DFT results

## CaGa4Ru4Sr7 (space group #160)
r2SCAN meta-GGA results
mean atomic volume: 32.5 Å³ per atom

## zinc tetracyanidoborate (ZnB2C8N8) (space group #164)
HSE06+D3 results
mean atomic volume: 15.3 Å³ per atom

## BeV2O6 (space group C2)
HSE06 hybrid DFT results
computed max. energy gap near E_F: 4.030 eV
computed highest occupied to lowest unoccupied eigenvalue gap: 4.030 eV

## ordered GeS0.25Te0.75 (space group #8)
DFT (PBEsol) results
computed highest occupied to lowest unoccupied eigenvalue gap: 0.194 eV
computed max. energy gap near E_F: 0.212 eV

## FrVTe2 (space group C2/c), (100) surface, 11.3 Å film
r2SCAN meta-GGA results
net spin moment: 0.50 μB/atom

## Ge5Sc10Ta (space group #38), middle pair
DFT (PBEsol) results
remark: doubtful
defect–defect interaction energy (negative if attractive): 0.064 eV

## In2GaAl3Sb6 (space group P1), neutral Sb vacancy (site 3 of 3), 36-atom cell, from the pure elements
r2SCAN meta-GGA results
remark: doubtful
defect formation energy: 3.15 eV

## zirconium triselenide (ZrSe3) (space group #11)
rVV10 results
density of states within about 0.4 eV of the Fermi energy: 0.117 states/eV per atom

## Ag3Au(010) surface (space group #12), 8.6 Å film
PET-OMat-S (machine-learned potential) results
specific surface energy: 0.85 J/m²

## Sn3Si2 (space group Imm2)
PET-OMAD-S (machine-learned potential) results
mean atomic volume: 27.9 Å³ per atom

## CaLi4Sb2 (space group #166)
HSE06+SOC results
computed max. energy gap near E_F: 1.120 eV
computed highest occupied to lowest unoccupied eigenvalue gap: 1.120 eV

## Mo5Ta2Ti (space group #139), neutral Ti_Mo defect (next to 8 Mo), 32-atom cell
r2SCAN meta-GGA results
density of states within about 0.4 eV of the Fermi energy: 0.886 states/eV per atom

## AlGaMgSe2Te2 (space group #1), S_Se defect (site 2 of 2), 10% S
CAM-B3LYP results
computed max. energy gap near E_F: 5.505 eV
computed highest occupied to lowest unoccupied eigenvalue gap: 5.505 eV

## Sn2Se3Te (space group Pm), Sb substituting for Sn (next to 5 Se and 1 Te), 1 in 8
r2SCAN+D3(BJ) results
unit-cell edge length a: 6.335 Å
unit-cell edge length b: 3.923 Å
c: 6.735 Å
average nearest-neighbor distance at the 6-coordinate dopant site: 2.811 Å
ΔV_atom/V_atom: -0.176 %

## Be12Pd (space group #139), neutral Vac_Be defect (site 2 of 3), 52-atom cell
DFT (PBEsol) results
density of states within about 0.4 eV of the Fermi energy: 0.155 states/eV per atom

## Cu4HfZn4 (space group #139), In_Zn defect, 1 in 12
r2SCAN meta-GGA results
ΔE_sub: 0.38 eV

## AlGeP (space group #156), Sn_Ge defect (next to 1 Al and 3 Ge), 1 in 8
PET-OMAD-S (machine-learned potential) results
ΔE_sub: 0.47 eV

## CuGa4 (space group #152)
r2SCAN meta-GGA results
computed band gap: 0.00 eV

## Si3TiWZr3 (space group #188), Nb_Ti defect, 1 in 4
mBEEF results
remark: doubtful: it includes the strain energy of another functional's geometry
ΔE_sub: 0.17 eV

## RhTaO4 (space group P2/c), (001) surface, 5.1 Å film
GW (G₀W₀@r2SCAN) results
computed E_g^dir: 2.430 eV

## CdHgZn3Te5 (space group R3m), (11-20) surface, 6.6 Å film
HSE06 hybrid DFT results
computed E_g^dir: 2.159 eV

## ScIn6GaN8 (space group C2/m), neutral In vacancy (site 2 of 3), 32-atom cell
HSE06 hybrid DFT results
computed max. energy gap near E_F: 0.291 eV
computed highest occupied to lowest unoccupied eigenvalue gap: 0.000 eV
M_tot per cell: 3 μB
largest on-site spin moment: 0.397 μB

## Ba2Ir3O8(110) surface (space group #12), 11.1 Å film
HSE06 hybrid DFT results
computed E_g^dir: 0.531 eV

## Bi4Sb2SeTe8 (space group Cm), sheet, 1 layer
BEEF-vdW results
remark: doubtful
E_vac − E_CBM: 4.64 eV

## Hf2GaN (space group P63/mmc), neutral O interstitial, 32-atom cell, from the pure elements
HSE06 hybrid DFT results
remark: doubtful: it includes the strain energy of another functional's geometry
defect formation energy: -2.70 eV

## AsN2PV4(11-20) surface (space group #187), 7.5 Å film
HSEsol results
E_vac − E_F: 4.78 eV

## lanthanum zinc titanate (La2ZnTiO6) (space group #14), Cl_O defect (site 3 of 3), 1 in 24
r2SCAN+rVV10 results
computed max. energy gap near E_F: 3.161 eV
computed highest occupied to lowest unoccupied eigenvalue gap: 0.215 eV
measured: undoped La2ZnTiO6 (P21/c): band gap 3.9 eV (powder, diffuse reflectance)

## IrMo4NiPt2 (space group #38)
optPBE-vdW results
mean atomic volume: 15.0 Å³ per atom

## Se7TaTeW3 (space group #156)
r2SCAN meta-GGA results
remark: doubtful: it includes the strain energy of another functional's geometry
enthalpy of formation: -0.58 eV/atom

## RhO2 (space group Pa-3), (110) surface, 6.8 Å film
r2SCAN meta-GGA results
specific surface energy: 1.93 J/m²

## Fe2NbV (space group #123), neutral Va_Nb defect, 32-atom cell
PBEsol+DMFT results
maximum PM-phase persistent d-shell moment: 0.973 μB
largest instantaneous d-electron local moment: 1.970 μB

## Ba3Cu2O5(010) surface (space group #71), 6.1 Å film
DFT (PBEsol) results
specific surface energy: 0.77 J/m²